DFT results

## Cu2BeGeS4 [I-4, No. 82]
hybrid DFT (HSE06) results
unit-cell edge length a: 5.244 Å
c-axis length: 10.06 Å
ρ_calc: 4.045 g cm⁻³
mean nearest-neighbour distance: 2.177 Å
smallest first-neighbour distance of beryllium: 2.111 Å
longest Be–neighbour distance in the first coordination sphere: 2.111 Å

## Cs2AgPbBr5Cl [I4mm]
DFT (r2SCAN) results
unit-cell edge length a: 7.969 Å
c-axis length: 11.01 Å
ρ_calc: 4.825 g cm⁻³
mean nearest-neighbour distance: 2.967 Å

## ordered In0.25Al0.75Sb0.25As0.75 [P1, No. 1]
DFT (r2SCAN) results
unit-cell edge length a: 7.233 Å
cell length b: 8.347 Å
c-axis length: 8.347 Å
ρ_calc: 4.374 g cm⁻³
mean nearest-neighbour distance: 2.504 Å

## ordered LaP0.8Sb0.2 [C2/m, No. 12], (001) plane strained biaxially by +1%
DFT (PBEsol) results
unit-cell edge length a: 14.39 Å
cell length b: 4.319 Å
c-axis length: 10.48 Å
ρ_calc: 5.515 g cm⁻³
mean nearest-neighbour distance: 2.987 Å
smallest first-neighbour distance of antimony: 3.138 Å

## SiO2 (silicon(IV) oxide) [Ia-3d, No. 230], (111) plane strained biaxially by +1.5%
DFT (PBEsol) results
unit-cell edge length a: 13.64 Å
ρ_calc: 1.888 g cm⁻³
mean nearest-neighbour distance: 1.622 Å
smallest first-neighbour distance of oxygen: 1.618 Å
longest O–neighbour distance in the first coordination sphere: 1.628 Å
εzz (z normal to the (111) plane): -1.616 %
experiment: unstrained SiO2 (phase not stated): density = 2.65 g/cm³ (crystalline)

## post-perovskite magnesium metagermanate [Cmcm, No. 63]
DFT (r2SCAN) results
unit-cell edge length a: 2.810 Å
cell length b: 9.335 Å
c-axis length: 6.931 Å
ρ_calc: 5.294 g cm⁻³
mean nearest-neighbour distance: 1.930 Å
smallest first-neighbour distance of germanium: 1.901 Å
experiment: MgGeO3 (ilmenite, R-3): density = 4.97 g/cm³

## Mo4W2Nb [C2/m, No. 12]
DFT (r2SCAN) results
unit-cell edge length a: 18.27 Å
cell length b: 4.494 Å
c-axis length: 2.752 Å
ρ_calc: 12.48 g cm⁻³
mean nearest-neighbour distance: 2.725 Å
conventional-cell β: 95.74 degrees

## Rh4Cr3 [I4/mmm, No. 139]
DFT (r2SCAN) results
unit-cell edge length a: 2.639 Å
c-axis length: 25.76 Å
ρ_calc: 10.51 g cm⁻³
mean nearest-neighbour distance: 2.541 Å

## C4H12CdI2N4O4 [Fdd2]
rVV10 results
unit-cell edge length a: 12.83 Å
cell length b: 25.72 Å
c-axis length: 8.343 Å
ρ_calc: 2.637 g cm⁻³
mean nearest-neighbour distance: 1.253 Å
experiment: a = 12.889, b = 26.361, c = 8.27 Å (crystal structure refinement, on the paper's own axes)

## La4AsPTe2 [Pmm2, No. 25], (001) plane strained biaxially by -2%
DFT (r2SCAN) results
unit-cell edge length a: 4.308 Å
cell length b: 6.193 Å
c-axis length: 9.221 Å
ρ_calc: 6.187 g cm⁻³
mean nearest-neighbour distance: 3.010 Å
smallest first-neighbour distance of arsenic: 2.984 Å

## ordered K2Na0.5Li0.5BP2 [Cm, No. 8], P = 1 GPa
DFT (r2SCAN) results
unit-cell edge length a: 11.97 Å
cell length b: 4.856 Å
c-axis length: 11.84 Å
ρ_calc: 1.850 g cm⁻³
mean nearest-neighbour distance: 2.368 Å
smallest first-neighbour distance of boron: 1.760 Å

## MgCa4Te5 [R-3m, No. 166], P = 1.5 GPa
hybrid DFT (HSE06) results
unit-cell edge length a: 4.395 Å
c-axis length: 54.00 Å
ρ_calc: 4.537 g cm⁻³
mean nearest-neighbour distance: 3.094 Å
smallest first-neighbour distance of tellurium: 2.994 Å
longest Te–neighbour distance in the first coordination sphere: 3.157 Å

## NiNb7 [R-3m, No. 166], [11-20] axis strained uniaxially by +0.5%
DFT (r2SCAN) results
unit-cell edge length a: 9.247 Å
c-axis length: 11.07 Å
ρ_calc: 8.587 g cm⁻³
mean nearest-neighbour distance: 2.744 Å
smallest first-neighbour distance of niobium: 2.676 Å
longest Nb–neighbour distance in the first coordination sphere: 3.277 Å

## Li4SiGeS6 [Cm], +3% biaxial strain in the (001) plane
hybrid DFT (HSE06) results
unit-cell edge length a: 6.936 Å
cell length b: 11.79 Å
c-axis length: 6.661 Å
ρ_calc: 2.168 g cm⁻³
mean nearest-neighbour distance: 2.226 Å
smallest first-neighbour distance of sulfur: 2.077 Å

## V4MnRu [P4/mmm]
DFT (r2SCAN) results
unit-cell edge length a: 2.925 Å
c-axis length: 8.924 Å
ρ_calc: 7.827 g cm⁻³
mean nearest-neighbour distance: 2.536 Å
smallest first-neighbour distance of ruthenium: 2.575 Å
longest Ru–neighbour distance in the first coordination sphere: 2.575 Å

## GaInO3 [P61, No. 169], [0001] axis strained uniaxially by -1%
hybrid DFT (HSE06) results
unit-cell edge length a: 6.063 Å
c-axis length: 15.06 Å
ρ_calc: 4.832 g cm⁻³
mean nearest-neighbour distance: 1.880 Å
smallest first-neighbour distance of oxygen: 1.819 Å
longest O–neighbour distance in the first coordination sphere: 1.892 Å

## Co2Sn3 [P63/mmc]
DFT (r2SCAN) results
unit-cell edge length a: 4.090 Å
c-axis length: 12.65 Å
ρ_calc: 8.588 g cm⁻³
mean nearest-neighbour distance: 2.554 Å
shortest Sn–X distance (X any atom): 2.579 Å

## Pb5Mg2S5Se2 [R3m, No. 160]
DFT (r2SCAN) results
unit-cell edge length a: 4.098 Å
c-axis length: 71.71 Å
ρ_calc: 6.701 g cm⁻³
mean nearest-neighbour distance: 2.888 Å

## MoW6 [C2/m], at 12 GPa
DFT (r2SCAN) results
unit-cell edge length a: 18.01 Å
cell length b: 4.428 Å
c-axis length: 2.714 Å
ρ_calc: 18.49 g cm⁻³
mean nearest-neighbour distance: 2.711 Å
smallest first-neighbour distance of tungsten: 2.710 Å

## W2TaS4Se2 [P3m1, No. 156]
r2SCAN+D3(BJ) results
unit-cell edge length a: 3.259 Å
c-axis length: 19.36 Å
ρ_calc: 7.784 g cm⁻³
mean nearest-neighbour distance: 2.468 Å
smallest first-neighbour distance of sulfur: 2.425 Å
longest S–neighbour distance in the first coordination sphere: 2.426 Å

## ZrHfSe2Te2 [P2/m], -1.5% uniaxial strain along [100]
r2SCAN+rVV10 results
unit-cell edge length a: 6.492 Å
cell length b: 3.882 Å
c-axis length: 6.694 Å
ρ_calc: 6.729 g cm⁻³
mean nearest-neighbour distance: 2.744 Å
smallest first-neighbour distance of zirconium: 2.702 Å

## Pb3SnMn2 [Fmm2, No. 42], (001) plane strained biaxially by +1.2%
DFT (PBEsol) results
unit-cell edge length a: 5.597 Å
cell length b: 9.709 Å
c-axis length: 9.718 Å
ρ_calc: 10.69 g cm⁻³
mean nearest-neighbour distance: 2.872 Å
smallest first-neighbour distance of manganese: 2.799 Å

## InCuF4 [P-43m, No. 215], P = 4 GPa
DFT (r2SCAN) results
remark: doubtful
unit-cell edge length a: 4.552 Å
ρ_calc: 4.478 g cm⁻³
mean distance d_avg of the 4 nearest atoms from the In site: 1.999 Å

## WSnS2Se2 [R3m], at 3 GPa
r2SCAN+D3(BJ) results
unit-cell edge length a: 3.416 Å
c-axis length: 36.03 Å
ρ_calc: 7.177 g cm⁻³
mean nearest-neighbour distance: 2.530 Å
smallest first-neighbour distance of tin: 2.538 Å
longest Sn–neighbour distance in the first coordination sphere: 2.643 Å

## MnCu4Te3Se [Cm, No. 8]
DFT (PBEsol) results
unit-cell edge length a: 8.073 Å
cell length b: 8.175 Å
c-axis length: 7.051 Å
ρ_calc: 6.636 g cm⁻³
mean nearest-neighbour distance: 2.442 Å
conventional-cell β: 124.0 degrees

## CF4 (perfluoromethane) [Cmc21, No. 36], P = 2 GPa
HSE06+D3 results
unit-cell edge length a: 7.038 Å
cell length b: 7.446 Å
c-axis length: 4.404 Å
ρ_calc: 2.533 g cm⁻³
mean nearest-neighbour distance: 1.323 Å
smallest first-neighbour distance of carbon: 1.321 Å

## CoO [F-43m], spins parallel
DFT (PBEsol) results
unit-cell edge length a: 4.351 Å
ρ_calc: 6.044 g cm⁻³
mean nearest-neighbour distance: 1.884 Å
experiment: CoO (NaCl structure, Fm-3m): density = 6.438 g/cm³; CoO (zinc blende, F-43m): a = 4.544 Å

## SnBiS [C2/m], at 6 GPa
r2SCAN+rVV10 results
unit-cell edge length a: 14.89 Å
cell length b: 3.421 Å
c-axis length: 6.993 Å
ρ_calc: 7.580 g cm⁻³
mean nearest-neighbour distance: 2.576 Å
smallest first-neighbour distance of tin: 2.414 Å

## W5Mo4 [C2/m, No. 12]
DFT (r2SCAN) results
unit-cell edge length a: 9.485 Å
cell length b: 4.476 Å
c-axis length: 8.209 Å
ρ_calc: 15.17 g cm⁻³
mean nearest-neighbour distance: 2.735 Å
conventional-cell β: 125.1 degrees

## TeSe3O8 [Pm, No. 6]
r2SCAN+D3(BJ) results
unit-cell edge length a: 4.497 Å
cell length b: 5.128 Å
c-axis length: 7.414 Å
ρ_calc: 4.783 g cm⁻³
mean nearest-neighbour distance: 1.721 Å
conventional-cell β: 90.59 degrees

## Se2S [P21, No. 4], (001) plane strained biaxially by -3.6%
HSE06+D3 results
unit-cell edge length a: 4.220 Å
cell length b: 8.375 Å
c-axis length: 4.718 Å
ρ_calc: 3.784 g cm⁻³
mean nearest-neighbour distance: 2.202 Å
smallest first-neighbour distance of selenium: 2.200 Å

## GaAg2Au2 [C2/c, No. 15]
DFT (r2SCAN) results
unit-cell edge length a: 10.16 Å
cell length b: 5.191 Å
c-axis length: 7.076 Å
ρ_calc: 13.11 g cm⁻³
mean nearest-neighbour distance: 2.733 Å
conventional-cell β: 112.6 degrees